[r2SCAN] BiHf2Pt9 (P4/mmm): ε″ (interband, 0.5 eV) = 18, ε″ (interband, 0.75 eV) = 19, ε″ (interband, 1 eV) = 26, ε″ (interband, 1.25 eV) = 32, ε″ (interband, 1.5 eV) = 29, ε″ (interband, 2 eV) = 34
[r2SCAN] AlPt2Zn (I4/mmm): shear modulus G = 79.6 GPa, modulus of elasticity in tension = 211 GPa, Poisson ratio (ν) = 0.33, density = 14.1 g/cm^3, bulk modulus −V(∂P/∂V) = 205 GPa, universal anisotropy factor A_U = 0.54
[r²SCAN + SOC] Br8Cd3K2 (C2/m): SOC-induced valence-band spin splitting = 0.00 meV, VB spin-splitting coefficient α = 0.00 eV Å, conduction-electron spin splitting = 0.00 meV, SOC-induced spin-splitting parameter α (conduction band) = 0.00 eV Å
[r2SCAN] B3Mg3Pt4 (I-43d): formation energy from the elements = -0.57 eV per atom
[r²SCAN+U] NiO6RuSr2 (I4/m): plasma frequency = 1.61 eV, r.m.s. Fermi speed = 1.56 ×10⁵ m/s, figure of merit ρ_0λ = 31.2 ×10⁻¹⁶ Ω m², lowest free-carrier plasma energy = 1.60 eV, ħω_p (max) = 1.62 eV, resistivity–mean free path product along the best axis = 30.1 ×10⁻¹⁶ Ω m²
[r2SCAN] V4W4Cr (I4/mmm): DOS at the Fermi level (SOC included) = 0.79 per eV per atom, cohesive energy with SOC = 5.84 eV per atom
[r2SCAN] Zr2FeCo (P4/mmm): highest-frequency Co NQR line = 1.20 MHz
[r2SCAN] Br2Nb2SSe (Imm2): electron effective mass m_e* along the b direction = 0.74 m₀, electron effective mass m_e* along the a direction = 3.3 m₀, c-axis electron effective mass = 4.6 m₀
[r²SCAN+rVV10] KErMgCl6 (P-31c): effective mass of conduction electrons within the a–b plane = 1.9 m₀, c-axis electron effective mass = 20 m₀
[r²SCAN+rVV10 shifted to the HSE06 gap] C6H14CuN4O12 (P-1): refractive index at 589 nm in a direction 29° from the b axis = 1.44, principal refractive index at 589 nm (34° from a) = 1.60, 589 nm refractive index for polarization 40° off the c-axis = 1.76
[r2SCAN] Na3Ag2Sn4 (C2/m): ε″ (interband, 0.5 eV) = 12, ε″ (interband, 0.75 eV) = 15, ε″ (interband, 1 eV) = 11, ε″ (interband, 1.25 eV) = 10, ε″ (interband, 1.5 eV) = 12, ε″ (interband, 2 eV) = 24
[r²SCAN+rVV10] AgC5O3NH4S (C2): incompressibility = 31 GPa
[r²SCAN shifted to the HSE06 gap] Ag2F8SnSr (P2/m): principal refractive index at 589 nm (38° from a) = 1.56, n_b(589 nm) = 1.57, 589 nm refractive index for polarization 44° off the c-axis = 1.58
[r2SCAN] FeNb6Sn2 (P-62m): magnitude of m_s(Fe) with SOC = 1.01 Bohr magnetons
[r2SCAN] Cu2Ge4La3Ru2 (Immm): average interband dielectric loss factor ε″ over the 800–2500 nm band = 25
[r2SCAN] Mg2RhZn6 (P42/mnm): width of the energy range where the principal components of Re ε differ in sign = 0.00 eV, average interband dielectric loss factor ε″ over the 800–2500 nm band = 45
[r2SCAN] CuPt6Zn10 (P-31m): Pt 5d orbital occupancy per atom = 9.4, band center ε_5d − E_F of occupied Pt states = -3.41 eV, Cu 3d orbital occupancy per atom = 9.8, band center ε_3d − E_F of occupied Cu states = -2.45 eV, Zn 3d orbital occupancy per atom = 10, band center ε_3d − E_F of occupied Zn states = -7.48 eV
[r²SCAN+rVV10 shifted to the HSE06 gap] As2GaK2Rb (Ibam): n (E ∥ a, λ = 589 nm) = 3.22, n_b(589 nm) = 3.60, refractive index n_c at 589 nm = 3.24
[r2SCAN] Al4CoLa (Cmcm): unscreened Drude plasma energy = 3.97 eV, minimum Drude plasma frequency over polarization directions = 2.39 eV, lowest plasmon energy ħω_pl = 14.73 eV, solar absorptivity of the opaque material = 40 %, luminous transmittance of a 10 nm thick film = 20 %, width of the energy range where the principal components of Re ε differ in sign = 0.00 eV
[r2SCAN] BaGeIrZn2 (P4/mmm): Ba 5p orbital occupancy per atom = 6.0, band center ε_5p − E_F of occupied Ba states = -14.22 eV, Ir 5d orbital occupancy per atom = 8.4, band center ε_5d − E_F of occupied Ir states = -3.58 eV, Zn 3d orbital occupancy per atom = 10, band center ε_3d − E_F of occupied Zn states = -7.57 eV
[r²SCAN+rVV10] BaBi5 (Immm): DOS at the Fermi level (SOC included) = 0.54 per eV per atom
[r2SCAN] Ce2N5PSr (I4/mcm): energy above the hull (EAH) = 0.0 meV per atom, cohesive energy E_c = 5.53 eV per atom, density = 6.47 g/cm^3
[r2SCAN] Sr2MgRhZn6 (R-3m): V/N = 21.6 A^3/atom
[r2SCAN] IrPt5 (C2/m): σ_abs/V for a small spherical nanoparticle in water at λ = 400–700 nm = 9.5 μm²/μm³, σ_abs/V for a small spherical nanoparticle in water at λ = 700–1350 nm = 1.7 μm²/μm³
[r2SCAN] Nb6GaSn (Amm2): formation energy from the elements = -0.21 eV per atom
[r2SCAN] AuO6PdPt2 (Cmmm): average Bader charge of Pd = 0.97 e, average Bader charge of Pt = 1.62 e, average Bader charge of Au = 0.95 e, average Bader charge of O = -0.86 e
[r2SCAN] Zr10MnBi5 (I422): nearest-neighbour Mn–Bi distance = 2.83 Å, Zr–Zr nearest-neighbor distance = 2.83 Å, nearest-neighbour Zr–Mn distance = 2.96 Å, nearest-neighbour Zr–Bi distance = 3.00 Å
[r2SCAN] YNi4Zn (F-43m): C11 = 217 GPa, C12 = 118 GPa, C44 = 62.7 GPa
[r²SCAN+rVV10] Ag2AsLiSe4 (I-4): electron effective mass for density of states calculations = 0.37 m₀, effective density of states in the conduction band at 300 K = 5.6e+18 cm^-3, energy separation between the two lowest conduction bands = 1.41 eV, hole effective mass = 0.92 m₀, m_dh* = 1.4 m₀, effective density of states for holes at T = 300 K = 4e+19 cm^-3
[r2SCAN] Li3Pd (Fm-3m): Pd 4d orbital occupancy per atom = 9.7, band center ε_4d − E_F of occupied Pd states = -2.50 eV
[r2SCAN] KDyP4O12 (C2/c): V/N = 13.0 A^3/atom [expt.: volume 13.05 Å³/atom (diffraction)]
[r2SCAN] FeInPd4 (C2/m): net magnetization = 0.63 Bohr magnetons per atom